1. Li5Fe7O3F13 [P1]: r²SCAN+U computed smallest direct gap 2.43 eV
2. B20 NiSi [P213]: DFT-r2SCAN bulk modulus B 203 GPa; vs expt.: bulk modulus 161 GPa (powder, diamond anvil cell XRD at room temperature)
3. Fe2Ga2Te5 [P2]: r²SCAN+rVV10 computed energy band gap 0.09 eV
4. MgHfPt2Sb2 [R3m]: r²SCAN+rVV10 bulk modulus B 126 GPa
5. BaCrHfO6 [P1]: DFT-r2SCAN computed energy band gap 2.53 eV
6. CaMn4Fe3O12 [Im-3]: DFT-r2SCAN V/N 9.7 Å³/atom
7. W2Mo6OsC9 [P-62m]: DFT-r2SCAN ρ 11.13 g cm⁻³, signed distance to the hull of all other phases (positive above) 47 meV/atom, energy of cohesion 7.12 eV per atom, N(EF) 0.17 per eV per atom
8. Pd2HfTaSe6 [P2/m]: r²SCAN+rVV10 E_f -0.84 eV per atom